## AuSbTe₂ in Cmmm
r2SCAN results
remark: without LO-TO splitting
ω_max(Γ): 158 cm^-1

## LaSiO in R-3m
vdW-DF2 results
calculated direct gap E_g,dir: 0.684 eV

## Rh2Pd3 in R-3m, at 6 GPa
PBEsol results
density of states within about 0.2 eV of the Fermi energy: 1.662 states/eV per atom

## delta-dimanganese trioxide
SevenNet-0 (machine-learned potential) results
volume per atom: 10.0 Å³ per atom
expt.: Mn2O3 (Ia-3): volume = 10.45 Å³/atom (diffraction)

## Mo₃Co₃Cu in R3m, at 8 GPa
PBEsol results
unit cell dimension a: 2.611 angstrom
unit-cell parameter c: 44.03 angstrom
density ρ: 10.12 g/cm3
mean nearest-neighbour distance: 2.517 angstrom

## CaFeIrGe₂ in I4̄m2
PBEsol results
volume per atom: 16.9 Å³ per atom

## GaBNAs in Cmm2
RPA@r²SCAN results
remark: doubtful: it includes the strain energy of another functional's geometry
ΔH_f: -0.05 eV atom⁻¹

## BeZnTe₂ in Pm, Pm-ordered, unlike-pair fraction 58%
TASK results
calculated VBM–CBM gap: 2.85 eV

## SnGe₁₄Si in R3m
PBEsol results
ΔH_f: 0.03 eV atom⁻¹

## Zr₂TiC₂ in P4/mbm
r2SCAN results
volume per atom: 13.1 Å³ per atom

## C₅H₇N₃O₃ in P2₁/c
HSE06+D3(BJ) results
calculated VBM–CBM gap: 3.14 eV

## Mn₄Si₇ in P4̄c2, uniaxial [001] strain of +0.8%
PBEsol results
reciprocal of the direction-averaged inverse hole effective mass: 1.947 m0
strain energy per atom: 0.815 meV atom⁻¹
longitudinal stress in uniaxial tension (+) or compression (−): 2.798 GPa

## Na₂Cu₃O₄ in Immm
MACE-MPA-0 (machine-learned potential) results
volume per atom: 11.5 Å³ per atom

## CuBGe₄N₄ in P4̄3m
r2SCAN results
reciprocal of the direction-averaged inverse hole effective mass: 0.930 m0

## URu₂Si₂ in I4/mmm
r2SCAN results
remark: not the ground state; doubtful
volume per atom: 16.6 Å³ per atom
expt.: volume = 16.37 Å³/atom (diffraction)

## Nb₃TeI₇ in P3m1
rev-vdW-DF2 results
CBM effective mass: 0.79 m0

## Eu₃Sn₂Se₂Te₃ in C2/m
MACE-MPA-0 (machine-learned potential) results
volume per atom: 32.2 Å³ per atom

## HfSnO4 in P-3m1
LDA results
calculated direct gap E_g,dir: 2.027 eV

## MoGeO₄ in P4̄2₁m
TPSS results
density of states within about 0.4 eV of the Fermi energy: 0.268 states/eV per atom
electron spin polarization in an energy window around E_F: 31.67 %
largest atomic spin magnetic moment: 1.700 μ_B

## K₅AgO₂Se in P4/mmm
HISS results
Debye temperature (elastic): 231.1 K

## SrP in P6₃/mmc, initially wurtzite
WC results
density of states within about 0.2 eV of the Fermi energy: 1.548 states/eV per atom
average v_F: 1.984 10⁵ m/s
ΔE relative to C2/m: 440.3 meV atom⁻¹

## Ti₃TaCd₂C₂ in P3m1, with the lattice vectors of Ti₃TaIn₂C₂
PBEsol results
density of states within about 0.2 eV of the Fermi energy: 0.625 states/eV per atom
modulus of rigidity (Hill average): 76.81 GPa
E_Hill: 193.0 GPa
single-crystal elastic constant C11: 261.1 GPa
single-crystal elastic constant C12: 60.09 GPa
single-crystal elastic constant C13: 78.24 GPa

## Ag₃Zn₆Ga₂BO₁₂ in I222, (010) plane strained biaxially by +2.25%, remaining dimensions unchanged
SOGGA11 results
strain energy per atom: 8.074 meV atom⁻¹
average in-plane normal stress (+ tensile, − compressive): 5.200 GPa

## Co₃PtCu₄ in P2/m, (001) plane strained biaxially by +1.6%, remaining dimensions unchanged
r2SCAN results
calculated VBM–CBM gap: 0.00 eV

## ScTaN₂O in P4mm
SevenNet-l3i5+D3(BJ) (machine-learned potential) results
remark: without LO-TO splitting
ω_max(Γ): 764 cm^-1

## Sc₅In₄Ge in P4/mmm, (110) plane strained biaxially by +3%, remaining dimensions unchanged
PET-OMat-S (machine-learned potential) results
strain energy per atom: 17.21 meV atom⁻¹
average in-plane normal stress (+ tensile, − compressive): 3.888 GPa

## Na2LiSbSe4 in I-4
TASK results
CBM effective mass: 0.74 m0

## C₆Cl₂N₂S₄ in P2₁/c, (001) plane strained biaxially by +2.4%, remaining dimensions unchanged
DD-PBE0 results
calculated direct gap E_g,dir: 2.244 eV

## VNb3Mo3Al in R3
LDA results
density of states within about 0.2 eV of the Fermi energy: 0.715 states/eV per atom

## body-centered cubic aluminium
SCAN results
volume per atom: 16.7 Å³ per atom
expt.: Al (Fm-3m): volume = 16.41 Å³/atom (diffraction)

## Co₃Cu₅ in P4/mmm
PBEsol results
volume per atom: 11.0 Å³ per atom

## fluorotribromomethane in Pnma
rVV10 results
CBM effective mass: 1.01 m0